With RPBE, we obtain for SnZrSe<sub>4</sub> (I-4, #82) (remark: doubtful) a hole effective mass (harmonic mean over directions) of 0.678 m_e. With DFT-PBE, we obtain for ordered Ga<sub>0.5</sub>Al<sub>0.5</sub>P (P3m1, #156) ([11-20] axis strained uniaxially by -1.5%) (remark: without LO-TO splitting) a top zone-centre optical mode of 438 cm^-1. Calculations on Fe<sub>2</sub>YLaO<sub>6</sub> (P4/mmm, #123) with DFT-PBEsol yield a DOS within ~0.2 eV of E<sub>F</sub> of 0.478 states/eV per atom, a spin polarization near E<sub>F</sub> of -59.43 % and a largest local magnetic moment (spin contribution) of 2.418 μ_B. Calculations on ordered Al<sub>0.75</sub>Ga<sub>0.25</sub>Sb (P-43m, #215) (at 6 gigapascals) with GLLB-SC yield a computed band gap E<sub>g</sub> of 1.1 eV. Calculations on scheelite strontium tungsten oxide (I4<sub>1</sub>/a, #88) (at 7.5 gigapascals) with DFT-PBEsol yield a volume change of -8.254 %. In the lab, AgAlO2 (P63/mmc) shows a volume of 11.09 Å³/atom (diffraction). With vdW-DF-cx, we obtain for silver aluminium oxide (P4/mmm, #123) an atomic volume of 12 Å³/atom. Experiment gives unstrained MgSiO3 (R-3) a highest zone-centre phonon of 802 cm⁻¹ (powder, 293 K, Raman spectroscopy). With DFT-PBEsol, we obtain for LiNbO3-type magnesium metasilicate ([1-100] axis strained uniaxially by -0.8%) (remark: without LO-TO splitting) a top zone-centre optical mode of 835 cm^-1. Calculations on ordered Ta<sub>0.75</sub>Nb<sub>0.25</sub>C (Pmmm, #47) ([001] axis strained uniaxially by +1.5%) with LAK (remark: doubtful: the k-mesh, or the interpolation on it, may be too coarse) yield a DOS within ~0.2 eV of E<sub>F</sub> of 0.296 states/eV per atom. With DFT-PBE, we obtain for GeHfO<sub>4</sub> (Cmmm, #65) ([001] axis strained uniaxially by -1.6%) a ΔE vs. the undeformed cell of 3.282 meV/atom and a uniaxial stress (tension positive) of -5.715 GPa. Calculations on Mn<sub>2</sub>CuAsSe<sub>4</sub> (Cm, #8) ((001) plane strained biaxially by +2%) with DFT-PBEsol yield an atomic volume of 23 Å³/atom. With DFT-PBEsol, we obtain for VHf<sub>2</sub>TiSi<sub>4</sub> (Pmmm, #47) a ρ<sub>calc</sub> of 7.751 g/cm^3, an average nearest-neighbor distance ⟨d<sub>NN</sub>⟩ of 2.572 Å, an a of 3.664 Å, a lattice constant b of 4.440 Å, a unit cell dimension c of 7.481 Å and an average distance from the V site to its 12 nearest neighbors of 2.740 Å. Calculations on hafnium(IV) selenide (P4<sub>2</sub>/nmc, #137) with DFT-PBE (remark: without LO-TO splitting) yield a top zone-centre optical mode of 228 cm^-1. Calculations on carborundum (Imm2, #44) with r²SCAN+D3(BJ) (remark: doubtful) yield a DOS within ~0.2 eV of E<sub>F</sub> of 0.242 states/eV per atom. With DFT-r2SCAN, we obtain for an isolated sheet of CPH<sub>6</sub>F (remark: doubtful) a CBM depth below vacuum of 1.8 eV. Calculations on Li6LaYBi4 (P2/m) with AM05 (remark: doubtful: it includes the strain energy of another functional's geometry) yield a heat of formation of -0.7 eV per atom. Calculations on Pb2ZrTiO6 (Fm-3m) (at 5 GPa) with DFT-r2SCAN yield an a of 8.023 Å, a ρ<sub>calc</sub> of 8.353 g/cm^3, an average nearest-neighbor distance ⟨d<sub>NN</sub>⟩ of 2.135 Å, a minimum first-shell distance around Pb of 2.837 Å, a maximum distance from Pb to its first-shell neighbors of 2.837 Å and a volume change of -2.572 %.